Compound  Space group  Case  Functional  Remark  Result  measured
Hf2TaS5Se  Cm  2D sheet, 2L  DFT-LDA  doubtful  workfunction 5.40 eV  -
NaCuSe (sodium copper selenide)  P4/nmm  (1 0 0) surface, 6.0 Å thick  DFT (PBEsol)  -  ionization potential 3.48 eV  -
rock-salt PbTe  Fm-3m  P substituting for Te, site fraction 1/16  SevenNet-l3i5 (machine-learned potential)  -  substitution energy E_sub 1.08 eV  -
YInO3 (yttrium indium oxide)  R32  N substituting for O (site 1 of 2), site fraction 1/18  r2SCAN meta-GGA  -  total magnetization of the cell 1 μB; maximum spin magnetic moment on a single atom 0.699 μB  -
ordered Cd0.8Hg0.2S  Cm  Cl substituting for S (site 3 of 5), site fraction 1/15  SevenNet-0 (machine-learned potential)  -  substitution energy E_sub -0.81 eV  -
CdZn2S3 (cadmium zinc sulfide)  P3m1  Cu substituting for Cd, site fraction 1/4  r2SCAN meta-GGA  -  a-axis length 3.865 angstrom; c 9.620 angstrom; ⟨d⟩ from the doped site to its 4 NNs 2.283 angstrom; volumetric strain based on volume per atom -3.261 %  -
ordered Mg0.25Cd0.25Zn0.5O  P3m1  -  DFT-LDA  -  second-order elastic constant C13 110.7 GPa; second-order elastic constant C33 217.4 GPa; second-order elastic constant C44 24.96 GPa; Voigt-Reuss-Hill Poisson ratio ν_VRH 0.391; polycrystalline longitudinal elastic wave velocity vl 5.718 km/s; vt (polycrystal) 2.423 km/s  -
D022 ZrAl3  -  (1 0 0) surface, 5.9 Å thick  DFT (PBEsol)  doubtful: it includes the strain energy of another functional's geometry  surface energy per unit area 1.92 J/m²  -
TiWO5 (titanium tungsten oxide)  Pmn2_1  F substituting for O (next to 1 Ti and 1 W), dopant: F, 10%  r2SCAN meta-GGA  -  a-axis length 3.815 angstrom; c 12.79 angstrom; ⟨d⟩ from the doped site to its 2 NNs 2.011 angstrom  -
rock-salt AgCl  Fm-3m  -  DFT (PBEsol)  -  calculated energy gap 0.75 eV  band gap 3.2 eV (indirect)
chalcopyrite AgGaTe2  -  Ti substituting for Ga, site fraction 1/8  DFT (PBEsol)  -  substitution energy E_sub 0.12 eV  -
Li2AgP (lithium silver phosphide)  P6_3/mmc  Cd substituting for Li, dopant: Cd, 25%  r2SCAN meta-GGA  doubtful  volumetric strain based on volume per atom 6.069 %  -
TaNbO5 (tantalum niobium oxide)  Pmc2_1  neutral Nb-on-Ta antisite defect, 28-atom host supercell, chemical potentials taken from the elemental phases  DFT (PBE)  doubtful  E_f 0.43 eV  -
In3NPAs  P3m1  (11-20) surface, 6.0 Å thick  DFT (PBEsol)  -  electron affinity χ 4.53 eV  -
half-Heusler ScAuSn  F-43m  -  r2SCAN meta-GGA  -  modulus of rigidity (Hill average) 51.13 GPa; Hill Young's modulus EH 131.2 GPa; second-order elastic constant C11 151.1 GPa; second-order elastic constant C12 75.34 GPa; second-order elastic constant C44 62.50 GPa; Voigt-Reuss-Hill Poisson ratio ν_VRH 0.283  -
intermetallic Ni3Sn  Pmmn  neutral Ni monovacancy (site 2 of 2), 32-site supercell  DFT (PBEsol)  -  DOS within ~0.4 eV of EF 0.788 states/eV per atom  -
CdHgS2  -  (11-20) film, about 8 Å thick ({110} on the underlying cubic axes)  LAK  -  ionization potential 6.16 eV  -
Si3C  Imm2  (1 1 0) surface, 9.7 Å thick  DFT-LDA  doubtful: it includes the strain energy of another functional's geometry  surface energy per unit area 1.72 J/m²  -
PdAs2  C2/c  Pt substituting for Pd, 1 in 18  r2SCAN+D3(BJ)-ATM  -  calculated width of the largest electronic gap close to EF 0.601 eV; calculated gap between the highest occupied and lowest unoccupied levels 0.601 eV  -
wurtzite BP  P6_3mc  (10-10) surface, 8.3 Å thick  PET-OMat-S (machine-learned potential)  -  surface energy per unit area 1.56 J/m²  -
rutile SnO2  P4_2/mnm  neutral O interstitial, 24-atom simulation cell, +3% equibiaxial strain parallel to (001)  DFT (PBEsol)  -  calculated width of the largest electronic gap close to EF 0.506 eV; calculated gap between the highest occupied and lowest unoccupied levels 0.506 eV  undoped SnO2 (P42/mnm): band gap 3.6 eV (300 K, optical)
ilmenite CdSnO3  -  (11-20) surface, 5.5 Å thick  DFT (PBE)  doubtful: it includes the strain energy of another functional's geometry  surface energy per unit area 0.97 J/m²  -
Sc3Zn2InO8 (scandium zinc indium oxide)  Cm  Zr substituting for Sc (site 3 of 3), site fraction 1/6  DFT (PBE)  doubtful: it includes the strain energy of another functional's geometry  substitution energy E_sub 1.35 eV  -
CoCuBC  Amm2  Ru substituting for Co, site fraction 1/8  DFT (PBEsol)  -  substitution energy E_sub 0.49 eV  -